Computed values

orthorhombic Ga₂Sc₂YN₅ (#44), cell parameters taken from YSc₂In₂N₅; AM05; calculated minimum vertical band gap: 0.789 eV
rhombohedral Li₅NCl₂ (#166), -0.75% strain applied along the [1-100] axis; HSE06; calculated minimum vertical band gap: 3.216 eV
cubic YAgCs₂F₆ (#225), cell parameters taken from Cs₂NaYF₆; PBE0@PBE; calculated minimum vertical band gap: 6.488 eV
rhombohedral Sc₃GaO₆ (#146), +1% (0001) biaxial strain, out-of-plane dimension fixed; HSE06; calculated minimum vertical band gap: 6.174 eV
Na3YF6 (Fm-3m); PBEsol; calculated minimum vertical band gap: 5.264 eV
tetragonal Bi₂LuO₄Cl (#123), (001)-plane biaxial strain: -1.5%; PBEsol+D3; calculated minimum vertical band gap: 1.635 eV
trigonal Zn₃CdS₄ (#156), +2% (0001) biaxial strain, out-of-plane dimension fixed; PBE; calculated minimum vertical band gap: 1.582 eV; vs lab value: Cd0.25Zn0.75S (alloy, P63mc): band gap = 3.2 eV (film, optical absorption)
rhombohedral HgBaF₄ (#166); PBEsol; calculated minimum vertical band gap: 2.378 eV
orthorhombic CdMg₃F₈ (#65), +1.5% strain applied along the [100] axis; PBEsol; calculated minimum vertical band gap: 5.143 eV
monoclinic SnHf₂GeO₈ (#12); HSE06@PBE; calculated minimum vertical band gap: 3.466 eV
trigonal Ga₂In₂SSe₃ (#156); HSE06@PBE; calculated minimum vertical band gap: 1.189 eV
trigonal Ge₅Si₃ (#156); GW (G0W0 from PBEsol) (remark: doubtful: the step to a band edge, which was taken from another method's bands, may not hold here); calculated minimum vertical band gap: 0.851 eV
rhombohedral CsGeCl₃ (#160); GW (G0W0 from PBE); calculated minimum vertical band gap: 2.545 eV
trigonal Mg₄GeSiO₈ (#156), +0.8% strain applied along the [0001] axis; HSE06@PBE; calculated minimum vertical band gap: 5.854 eV
GeSb2Te4, sheet; LAK; calculated minimum vertical band gap: 0.624 eV
GeSiC2 (I-42d); HSE06@PBE; calculated minimum vertical band gap: 2.389 eV
tetragonal HfZrSr₂O₆ (#123); PBEsol; calculated minimum vertical band gap: 3.680 eV
tetragonal SiS2 (I-42d); PBE+D3; calculated minimum vertical band gap: 2.983 eV
Pb3AsPO8 (R3m), at 8 GPa; r2SCAN; calculated minimum vertical band gap: 3.945 eV
Al5GaN6 (P3m1); r2SCAN; calculated minimum vertical band gap: 4.039 eV
trigonal AlBN₂ (#156), +2% (0001) biaxial strain, out-of-plane dimension fixed; HSE06@PBE; calculated minimum vertical band gap: 6.134 eV
cubic TiBaO₃, +1.12% shear deformation between [001] and [110]; PBEsol0; calculated minimum vertical band gap: 3.797 eV; vs lab value: unstrained TiBaO3 (Pm-3m): band gap = 3.41 eV (thermal gap from high-temperature equilibrium conductivity (above 600 C), conductivity minimum vs PO2)
moissanite-6H (SiC), +5.4% shear deformation between [11-20] and [0001]; HSE06@PBE; calculated minimum vertical band gap: 4.063 eV; vs lab value: unstrained SiC (cubic, F-43m): smallest direct gap = 6.0 eV (300 K)
orthorhombic Ta₂LiAgO₆ (#65), under 12 GPa pressure; PBE; calculated minimum vertical band gap: 1.373 eV
GaAl3O6 (R3); rev-vdW-DF2; calculated minimum vertical band gap: 4.863 eV; vs lab value: GaAl3O6 (alloy, R-3c): band gap = 7.88 eV (film, XPS energy-loss onset)
bronze-phase TiO₂; r2SCAN; calculated minimum vertical band gap: 3.392 eV; vs lab value: TiO2 (anatase, I41/amd): smallest direct gap = 3.5 eV
BaSrTi2O6 (Pmm2), +1.6% uniaxial strain along [001]; HSE06; calculated minimum vertical band gap: 3.748 eV; vs lab value: BaSrTi2O6 (alloy, Pm-3m): smallest direct gap = 3.96 eV (film, optical transmittance)
wurtzite MgS, hexagonal wurtzite as starting point; GW (G0W0 from PBE); calculated minimum vertical band gap: 5.131 eV
PtO2, sheet, -0.8% biaxial strain in its plane; HSE06@PBE; calculated minimum vertical band gap: 3.828 eV
Hf2SiGeO8 (Pmmm); HSE06@PBE; calculated minimum vertical band gap: 3.489 eV
orthorhombic Al₂GaN₃ (#21); HSE06@PBE; calculated minimum vertical band gap: 4.611 eV; vs lab value: Al2GaN3 (alloy, P63mc): band gap = 4.87 eV (film, optical transmittance and reflectance)
cubic perovskite ZrBaO₃, +2% (111) biaxial strain, out-of-plane dimension fixed; PBE; calculated minimum vertical band gap: 3.202 eV; vs lab value: unstrained ZrBaO3 (cubic perovskite, Pm-3m): smallest direct gap = 4.86 eV (UV-visible transmittance)